DFT results

HgMgS2 in R3m, rhombohedral; DFT-PBEsol; computed Eg: 0.70 eV
CsCuClI in P4/mmm, tetragonal; DFT-PBEsol; B0: 15 GPa
Nb3S4Se2, sheet; DFT-PBEsol; E_f: -1.03 eV/atom
MoO2 in P42nm, tetragonal, at the lattice parameters of MnO2; revPBE; DOS within ~0.4 eV of EF: 0.592 states/eV per atom
FeLi2Te2 in P-4m2, tetragonal, +1% (001) biaxial strain; SevenNet-l3i5 (machine-learned potential) (remark: not the ground state); V/N: 26.0 Å³ per atom
Ti8N5 in P-4m2, tetragonal; DFT-r2SCAN; unit-cell edge length a: 4.187 angstrom; cell parameter along the c axis: 8.595 angstrom; mass density: 4.991 g/cc; average nearest-neighbor distance ⟨dNN⟩: 2.054 angstrom; shortest center-to-vertex distance in the N coordination polyhedron: 2.006 angstrom; longest N–X distance (X = first-shell neighbor): 2.200 angstrom
Hg4SSe3 in P3m1, trigonal, at the lattice parameters of Cd4SSe3; r2SCANh (remark: doubtful: the k-mesh, or the interpolation on it, may be too coarse); computed Eg: 0.25 eV
Hf3Si3N8 in Imm2, orthorhombic, at 4 gigapascals; DFT (LDA); CBM effective mass: 0.88 m_0
WMoN2 in Cc, +1% biaxial strain in the (010) plane; MACE-MPA-0 (machine-learned potential) (remark: doubtful); V/N: 10.1 Å³ per atom
PbInS in R-3m, rhombohedral; DFT (LDA); DOS within ~0.2 eV of EF: 0.576 states/eV per atom
Sn2Mn2K2O7 in P-31m, trigonal; DFT-r2SCAN; magnetic moment: 0.00 μB/atom
Al5AuW2 in P4/mmm, tetragonal, at 10 gigapascals; DFT-PBE; unit-cell edge length a: 3.823 angstrom; cell parameter along the c axis: 8.105 angstrom; mass density: 9.809 g/cc; average nearest-neighbor distance ⟨dNN⟩: 2.703 angstrom; shortest center-to-vertex distance in the Al coordination polyhedron: 2.703 angstrom; longest Al–X distance (X = first-shell neighbor): 2.808 angstrom
Sn2Cu3Ni3 in R-3m, rhombohedral; revPBE (remark: doubtful: it includes the strain energy of another functional's geometry); E_f: -0.03 eV/atom
SiSeI2 in C2/m, monoclinic; DFT-r2SCAN (remark: doubtful: it includes the strain energy of another functional's geometry); E_f: -0.04 eV/atom
hcp Hf in P63/mmc; DFT-PBE; DOS within ~0.2 eV of EF: 0.801 states/eV per atom
ZrHf3O8 in I-42m, tetragonal, +1% (001) biaxial strain; DFT-PBE; strain perpendicular to the (001) plane: -0.390 %
CrNb3N4 in C2/m, monoclinic; DFT-PBE (remark: not the ground state); computed Eg: 0.00 eV
Ge5C3 in Cm, monoclinic, +3% (001) biaxial strain, out-of-plane dimension fixed; DFT-PBEsol (remark: doubtful); elastic strain energy: 19.08 meV/atom
CdPbTe2 in Pmn21, orthorhombic; WC; V/N: 30.9 Å³ per atom
InGaCuO4 in R3m; PBE+D3(BJ) (remark: doubtful: it includes the strain energy of another functional's geometry); E_f: -1.36 eV/atom
GaInTe2 in I222, orthorhombic, -2% (010) biaxial strain; DFT-PBE; elastic strain energy: 3.608 meV/atom; mean biaxial stress (tension positive): -0.926 GPa
AlGaInAs3 in Cm, monoclinic; DFT-PBE; mass density: 4.734 g/cc; average nearest-neighbor distance ⟨dNN⟩: 2.513 angstrom; unit-cell edge length a: 15.46 angstrom; b-axis length: 4.148 angstrom; cell parameter along the c axis: 9.912 angstrom; conventional unit-cell parameter β: 105.7 degrees
CuCo in P63/mmc, hexagonal; DFT-PBEsol (remark: doubtful: it includes the strain energy of another functional's geometry); E_f: 0.17 eV/atom
Cd4CuAs3 in P-6m2, hexagonal, at 3 gigapascals; DFT-PBEsol; V/N: 20.3 Å³ per atom
Nb4Zn3Ga6Si3 in Pmm2; PET-OMat-S (machine-learned potential); E_f: -0.24 eV/atom
IrRh2Al3 in C2/m; PET-OMat-S (machine-learned potential); V/N: 13.6 Å³ per atom
alpha-MnTe in P63/mmc, -4.5% uniaxial strain along [0001], other dimensions held; DFT-r2SCAN; highest spin magnetic moment among all atomic sites: 4.188 μB; vs expt.: unstrained MnTe (NiAs type, P63/mmc): ordered moment = 5 μB (for Mn)
low cristobalite (SiO2); DFT-HSE06; computed Eg: 7.31 eV; vs expt.: SiO2 (amorphous): band gap = 8.8 eV (photoconductivity threshold taken as the gap)
AsF5 in I4/m, tetragonal, +0.5% (001) biaxial strain; rev-vdW-DF2 (remark: doubtful); V/N: 13.5 Å³ per atom; vs expt.: unstrained AsF5 (P63/mmc): volume = 15.42 Å³/atom (diffraction)
Co4MnW3P4 in Pm, monoclinic, -1.6% (010) biaxial strain; MACE-MPA-0 (machine-learned potential); elastic strain energy: 6.936 meV/atom; mean biaxial stress (tension positive): -6.246 GPa
beta-InSe; HSE06@PBE; computed smallest direct gap: 0.995 eV; vs expt.: band gap = 1.34 eV (as the energy of the lowest free exciton, at 17 K, by optical absorption, on a single crystal)
KCo2In9 in P6/mmm, at 0.5 GPa; DFT-PBE; (V − V0)/V0: -1.007 %